Computed values

Q: What does a hydrogen-like model (on r2SCAN's band mass) give for chlorine replacing sulfur in ordered CdSe$_{0.25}$S$_{0.75}$ (I4/mmm) (remark: a hydrogen-like estimate)?
A: The dopant donor ionisation energy from the conduction-band edge is 0.00 eV and the depth ΔE of the deepest defect level from the closer of E$_c$ and E$_v$ is 0.00 eV.

Q: What does vdW-DF3-opt2 give for Br2 H4 O4 Pb12 S15 Sr6 (C2/m)?
A: The density is 5.94 g/cm³.

Q: What does r2SCAN+rVV10 give for ordered In$_{0.25}$Ga$_{0.5}$Al$_{0.25}$As (I$\bar{4}$2m)?
A: The V/N is 24 Å³/atom.

Q: What does r2SCAN+U give for Ag8 F48 Mn7 Te1 (P1)?
A: The E$_f$ is -2.1 eV per atom.

Q: What does r2SCAN+rVV10 give for PbY2ThTe6 (C2/m)?
A: The E$_f$ is -1.3 eV per atom.

Task: estimate the HSE06 result for Li3TaO4 (P2/c).
Answer: calculated energy gap 6.2 eV
In the lab, Li3TaO4 (alloy, Fm-3m) shows a band gap of 4.65 eV.

Q: What does r²SCAN give for a (10$\bar{1}$1)-oriented Mo1 N2 Sc1 surface (P6$_3$/mmc)?
A: The vacuum work function is 2.4 eV.

Task: estimate the r²SCAN result for B6 In1 Ni20 Sn2 (Fm$\bar{3}$m).
Answer: incompressibility 230 GPa

Q: What does HSE06 give for W10S19 (Pmc21)?
A: The calculated direct band gap is 0.48 eV.

Q: What does r²SCAN give for Hf4 In5 Pt2 (P2/m)?
A: The density is 12.03 g/cm³, the energy above the convex hull of competing phases is 45 meV per atom, the crystal binding energy relative to isolated atoms is 5.00 eV per atom and the Fermi-level density of states is 0.40 per eV per atom.

Q: What does r²SCAN give for La1 S3 Sb4 Sc4 Sr2 (I4/mmm)?
A: The E$_f$ is -1.6 eV per atom.

Task: estimate the r²SCAN result for Ir3 O8 Rb2 (C2/m).
Answer: magnetic moment 0.0 μB/atom